Calculated properties

DFT-r2SCAN run on TiP-type HfP in P63/mmc finished: volume = 18.0 Å³/atom
r²SCAN+rVV10 run on Cs2InBr5 in Pnma finished: volume = 36.2 Å³/atom
r²SCAN+rVV10 run on double perovskite MoCaSr2O6 finished: volume = 13.7 Å³/atom; vs observed: volume 13.79 Å³/atom (diffraction)
DFT-r2SCAN run on GaCa3N3 in #176 finished: volume = 16.0 Å³/atom
DFT-r2SCAN run on LuLi3Cl6 in #5 finished: volume = 21.7 Å³/atom
r²SCAN0 run on BiLuBa2O6 in #148 finished: volume = 15.2 Å³/atom
DFT-r2SCAN run on Ge2Te3 in #15 finished: volume = 36.2 Å³/atom
DFT-r2SCAN run on Al3BaSi in #107 finished: volume = 22.5 Å³/atom
DFT-r2SCAN run on Ti3Sb in I4/mcm finished: volume = 18.2 Å³/atom; vs observed: Ti3Sb (Pm-3n): volume 17.76 Å³/atom (diffraction)
DFT-HSE06 run on Zr2HfN4 in #63 finished: volume = 12.0 Å³/atom
DFT-r2SCAN run on Sn3Cd2O8 in #212 finished: volume = 14.3 Å³/atom
HSEsol run on MoSnO4 in #109 finished: volume = 11.4 Å³/atom